With LDA (VWN), we obtain for In2TeS (R-3m, #166) a DOS near EF (about ±0.2 eV) of 0.499 states/eV per atom and a mean magnitude of the group velocity on the Fermi surface of 7.066 10⁵ m/s.
Calculations on TaTiN2 (P4/mmm, #123) (+2.4% biaxial strain in the (001) plane) with revPBE (remark: without LO-TO splitting) yield an ω_max(Γ) of 527 cm^-1.
Calculations on WS3 (Imma) (-1% biaxial strain in the (010) plane) with PET-OMat-S (machine-learned potential) yield a strain energy per atom of 2.455 meV per atom and a ⟨σ∥⟩ (tension positive) of -2.002 GPa.
With PBE0@PBE, we obtain for Zn2SSe (P-4m2) (-1.5% biaxial strain in the (100) plane) a calculated direct gap Eg,dir of 3.486 eV.
Calculations on Mn3SeO6 (R3) with PET-OMat-S (machine-learned potential) (remark: without LO-TO splitting) yield an ω_max(Γ) of 535 cm^-1.
With DFT (PBEsol), we obtain for Si3GeSn2 (Imm2, #44) (+0.8% uniaxial strain along [001]) a volume of 24.8 A^3/atom.
With DFT (PBE), we obtain for B2 ruthenium monosilicide a volume of 12.7 A^3/atom.
With revPBE, we obtain for Zn2SnGeO6 (R3, #146) an electron effective mass of 0.20 m_e.
With DFT (PBEsol), we obtain for Pt3IrGe2Si2 (Pm, #6) an E_form of -0.63 eV atom⁻¹.
Calculations on MAB phase Mo2AlB2 with DFT (PBEsol) yield a density ρ of 7.304 g cm⁻³, a mean nearest-neighbour distance of 2.123 Å, an a-axis lattice constant of 3.058 Å, a lattice parameter b of 11.47 Å, a c of 3.118 Å and an average Mo-site bond length (6 nearest neighbors) of 2.307 Å. Experimentally, Mo2AlB2 (Cmmm) has a = 3.061, b = 11.42, c = 3.143 Å (on the paper's own axes).
With DFT (PBEsol), we obtain for La2RuAlO6 (P4/mmm, #123) a density ρ of 7.297 g cm⁻³, a mean nearest-neighbour distance of 2.057 Å, an a-axis lattice constant of 3.853 Å, a c of 7.693 Å and an average Ru-site bond length (6 nearest neighbors) of 1.953 Å.
With DFT-LDA, we obtain for In2Ga3P5 (R3m, #160) a volume of 22.0 A^3/atom.
Calculations on Ta2NbVO10 (Pm, #6) (+2% uniaxial strain along [100]) with MACE-MPA-0 (machine-learned potential) yield a volume of 14.1 A^3/atom.
Calculations on Ge4SeS3 (Pm, #6) with vdW-DF2 (remark: doubtful: it includes the strain energy of another functional's geometry) yield an energy difference ΔE with respect to the R3m ordered configuration of 2.166 meV per atom.
With MACE-MPA-0 (machine-learned potential), we obtain for chalcopyrite magnesium silicon arsenide a volume of 24.0 A^3/atom.
Calculations on FeBr3 (R-3) with HSE03 yield a magnetic moment of 0.00 μB per atom.
With r2SCAN+rVV10, we obtain for SiC (carborundum) (P-6m2, #187) (-2% uniaxial strain along [1-100]) (remark: without LO-TO splitting) an ω_max(Γ) of 1051 cm^-1. In experiments on unstrained SiC (3-layer polytype, F-43m), the highest zone-centre phonon is 795 cm⁻¹ (Raman).
With DFT (PBEsol), we obtain for Pb3Si4C5Ge2 (Cm, #8) an E_form of 0.50 eV atom⁻¹.
Calculations on a sheet of Sb2Te3 (+1% biaxial strain in its plane) with revPBE+D3(BJ) yield an E_vac − E_VBM of 4.90 eV.
With PET-OMat-S (machine-learned potential), we obtain for SiGe5N8 (Pm) a volume of 12.3 A^3/atom.
Calculations on high cristobalite (silicon(IV) oxide) (+2.4% uniaxial strain along [001], other dimensions held) with PBE+D3(BJ) yield a strain energy per atom of 5.466 meV per atom and a uniaxial stress (tension positive) of 4.053 GPa.
With DFT (r2SCAN), we obtain for NiHfO3 (R-3, #148) (remark: doubtful) an electron effective mass of 2.69 m_e.
Calculations on Ir5Co3Al8 (Amm2, #38) (-1% biaxial strain in the (100) plane) with DFT-LDA yield a volume of 12.3 A^3/atom.
Calculations on Cu2HgBr4 (I-42m, #121) with PET-OMAD-S (machine-learned potential) yield an incompressibility of 17 GPa.
With DFT (r2SCAN), we obtain for Ba2PbHfO6 (P4/mmm, #123) (remark: doubtful) a hole effective mass mh* harmonically averaged over directions of 1.216 m_e.
With DFT (PBEsol), we obtain for Zn4SeSTe2 (P2/m, #10) (remark: doubtful) a total density of states (TDOS) at EF of 0.230 states/eV per atom.
Calculations on Na2MgSn (P6_3/mmc, #194) (+1.5% biaxial strain in the (0001) plane) with PET-OMat-S (machine-learned potential) yield a strain energy per atom of 2.821 meV per atom and a ⟨σ∥⟩ (tension positive) of 1.040 GPa.
With PBEsol+D3, we obtain for rutile magnesium difluoride (+1.6% uniaxial strain along [110]) a volume of 11.0 A^3/atom. When unstrained MgF2 (P42/mnm) is measured, the volume is 10.73 Å³/atom (diffraction).
Calculations on C14 TaMn2 (-1.6% biaxial strain in the (0001) plane) with CHGNet 0.3.0 (machine-learned potential) yield a strain energy per atom of 2.834 meV per atom and a ⟨σ∥⟩ (tension positive) of -2.437 GPa.
Calculations on rock-salt SnP (Fm-3m) with DFT (PBEsol) (remark: doubtful) yield a mean magnitude of the group velocity on the Fermi surface of 13.92 10⁵ m/s.
Calculations on θ-aluminium oxide (C2/m, #12) (-2.4% uniaxial strain along [001]) with rigid-ion Morse (force field) yield a volume of 8.9 A^3/atom. In the lab, unstrained Al2O3 (C2/m) shows a volume of 9.37 Å³/atom (diffraction).
With DFT (PBE), we obtain for Hf2RuNi (P4/mmm, #123) (-1% biaxial strain in the (001) plane) a ⟨σ∥⟩ (tension positive) of -2.943 GPa.